{"formula": "monoclinic AlGaSe3", "sg": "C2/m", "xc": "HSE06@PBE", "computed band-gap energy [eV]": 0.91}
{"formula": "CaS", "sg": "Fm-3m", "case": "on the lattice of SrS", "experiment": "unstrained CaS (Fm-3m): band gap 4.41 eV", "xc": "hybrid DFT (HSE06)", "computed band-gap energy [eV]": 3.68}
{"formula": "Ga6AlAs6Sb", "sg": "Cm", "case": "at 4 GPa", "xc": "HSE06@PBE", "computed band-gap energy [eV]": 1.41}
{"formula": "GaN", "experiment": "band gap 3.4 eV (wurtzite, at Γ)", "xc": "PBE0@PBE", "computed band-gap energy [eV]": 3.85}
{"formula": "tetragonal GaCuI4", "sg": "I-4", "case": "+2.25% equibiaxial strain in (001), other strain components zero", "xc": "DFT (PBE)", "computed band-gap energy [eV]": 1.53}
{"formula": "B1 NaI", "experiment": "band gap 5.89 eV", "xc": "PBEsol+SOC", "computed band-gap energy [eV]": 3.26}
{"formula": "rhombohedral InSbSe2Te", "sg": "R3m", "xc": "hybrid DFT (HSE06)", "computed band-gap energy [eV]": 0.57}
{"formula": "monoclinic SnHfS4", "sg": "Cm", "xc": "AM05", "computed band-gap energy [eV]": 0.24}
{"formula": "WMoTe4", "sg": "P-6m2", "case": "-1.5% biaxial strain in the (0001) plane, other dimensions held", "xc": "rev-vdW-DF2", "computed band-gap energy [eV]": 0.66}
{"formula": "orthorhombic GaAlSbAs", "sg": "Pmm2", "xc": "vdW-DF2", "computed band-gap energy [eV]": 0.00}
{"formula": "CuPt-ordered Ga2PAs", "sg": "R3m", "case": "+2.25% equibiaxial strain in (0001), other strain components zero", "experiment": "unstrained Ga2PAs (alloy, F-43m): band gap 2.0 eV (300 K)", "xc": "HSE06@PBE", "computed band-gap energy [eV]": 1.08}
{"formula": "zinc-blende BP", "sg": "F-43m", "experiment": "band gap 2.0 eV (298 K)", "xc": "DFT (PBE)", "computed band-gap energy [eV]": 1.23}
{"formula": "Ga2AlSb2As", "sg": "P3m1", "xc": "DFT (PBE)", "computed band-gap energy [eV]": 0.00}
{"formula": "Hf3S4Se2", "case": "sheet, +0.75% biaxial strain in its plane", "xc": "DFT (PBE)", "computed band-gap energy [eV]": 1.02}
{"formula": "tetragonal NbNa3O8", "sg": "I-42m", "xc": "HSE06@PBE", "computed band-gap energy [eV]": 5.12}
{"formula": "rhombohedral InScO3", "sg": "R32", "xc": "PBE0", "computed band-gap energy [eV]": 5.21}